DFT results

Experiment gives unstrained InTe (Fm-3m) a volume of 29.22 Å³/atom (diffraction). We ran LDA on NaCl-type InTe ((111) plane strained biaxially by +2.4%) and found that its volume is 28.6 Å³/atom.

As measured, LiO (P63/mmc) has a volume of 8.37 Å³/atom (diffraction). We ran PBEsol on LiO [C2/m] and found that its volume is 8.8 Å³/atom.

We ran HSE06 on SnTaAsO6 [P312] and found that its volume is 11.8 Å³/atom.

Experiment gives Pd (Fm-3m) a volume of 14.75 Å³/atom (diffraction). When Pd [Fm-3m] is calculated with AM05, the volume is 14.4 Å³/atom.